Simulation summary

* Mg$_3$Zn$_3$SeTe$_5$ (P3m1, #156): PBEsol volume per atom 29.5 Å3/atom
* TaP (Cmcm, #63): HSE06 calculated band gap E$_g$ 0.00 eV [expt.: TaP (I41md): band gap = 0 eV (metallic, no gap)]
* CsLiMnTe$_2$ (I$\bar{4}$m2, #119), -1.6% biaxial strain in the (001) plane: MS-B86bl (remark: not the ground state) volume per atom 34.2 Å3/atom
* CsBr (P6$_3$/mmc, #194), started as wurtzite: PBEsol bulk elastic modulus 10 GPa [expt.: CsBr (Pm-3m): bulk modulus = 16.7 GPa]